Simulation summary

DFT (PBE) run on alpha-potassium acid fluoride, +1.5% [100] uniaxial strain finished: energy relative to the unstrained cell = 0.172 meV/atom, uniaxial stress, positive in tension = 0.493 GPa
DFT (PBEsol) run on Hg2SSe (space group P3m1), (0001) in-plane biaxial strain of -2.25% finished: energy relative to the unstrained cell = 7.561 meV/atom, mean in-plane stress, positive in tension = -1.945 GPa
DFT (PBEsol) run on Hf2Ag (space group I4/mmm) finished: density of states within about 0.2 eV of the Fermi level = 0.418 states/eV per atom, mean Fermi velocity = 4.717 10⁵ m/s, Drude plasma energy (mean over directions) = 3.755 eV, Drude plasma energy (in the basal plane) = 3.703 eV, Drude plasma energy (along c) = 3.857 eV, resistivity times mean free path, ρλ (mean over directions) = 18.70 10⁻¹⁶ Ω m²
DFT (PBEsol) run on Cd4Hg4S7Se (space group Pm) (remark: doubtful: the gap is so narrow that the bands may be crossed or inverted) finished: calculated band gap = 0.02 eV
MACE-MPA-0 (machine-learned potential) run on CrCTe (space group Pmn21) (remark: doubtful: it relaxed to a cell whose proportions differ from the given one's by over 8%) finished: volume = 15.2 Å³ per atom
DFT (PBE) run on Cu3Ag3Sn2 (space group P4mm) finished: density of states within about 0.2 eV of the Fermi level = 0.298 states/eV per atom
HSE06@PBE run on GeSe, sheet finished: calculated band gap = 1.25 eV
DFT (PBE) run on HfZr3O8 (space group Immm) finished: volume = 13.0 Å³ per atom
MACE-MPA-0 (machine-learned potential) run on Ta4NBr (space group P4mm) finished: elastic constant C44 = 7.35 GPa, Poisson's ratio (Hill average) = 0.368
DFT-LDA run on SnSiC2 (space group P63mc) finished: hole mass (harmonic mean over directions) = 0.511 m_e
PET-OMat-S+D3(BJ) (machine-learned potential) run on YSc2N3 (space group C2/m), (100) in-plane biaxial strain of +2% finished: volume = 12.7 Å³ per atom
rev-vdW-DF2 run on GeBi2SeTe3 (space group R3m) (remark: doubtful) finished: density of states within about 0.2 eV of the Fermi level = 0.190 states/eV per atom
DFT (PBE) run on In3Ga3AlSb7 (space group R3m), -3% [0001] uniaxial strain finished: calculated band gap = 0.00 eV
DFT-LDA run on Ba2OBr2 (space group Ibam), lattice parameters set to Ba2OI2 values (remark: without LO-TO splitting) finished: highest zone-center phonon frequency = 389 cm⁻¹
DFT (PBE) run on stannite Cu2HgSnSe4 (space group I-42m) finished: volume = 25.6 Å³ per atom [experimental value: volume 24.25 Å³/atom (diffraction)]
DFT-LDA run on MgScSe2I (space group I-4m2) finished: lowest optical phonon at the zone centre (negative if imaginary) = 13.55 cm⁻¹
DFT (PBEsol) run on GaAlN2 (space group P3m1), (0001) in-plane biaxial strain of +1.6% (remark: doubtful: two programs disagree under PBEsol) finished: hole mass (harmonic mean over directions) = 0.768 m_e
HSE06@PBE run on lead sulphite (PbSO3) (space group P21/m) finished: calculated smallest direct gap = 4.433 eV
r2SCAN+D3(BJ) run on Ba2C (space group R-3m) finished: volume = 35.8 Å³ per atom
DFT (PBE) run on Ag2CuSn (space group Pmm2), under biaxial strain of +3% in the (010) plane, other dimensions fixed (remark: doubtful) finished: energy relative to the unstrained cell = 16.50 meV/atom
DFT (PBE) run on Sr2RuNbO6 (space group I4/m), (001) in-plane biaxial strain of -0.8% finished: calculated band gap = 0.00 eV
DFT-LDA run on GaAl2P3 (space group P3m1) finished: hole mass (harmonic mean over directions) = 0.273 m_e
MS2 run on Na6Te2O8FCl (space group Fm-3m) finished: mean electron effective mass = 0.57 electron masses
DFT (PBEsol) run on K2CoI4 (space group P21/m), +1.6% biaxial strain in the (001) plane, other dimensions held (remark: doubtful) finished: hole mass (harmonic mean over directions) = 3.160 m_e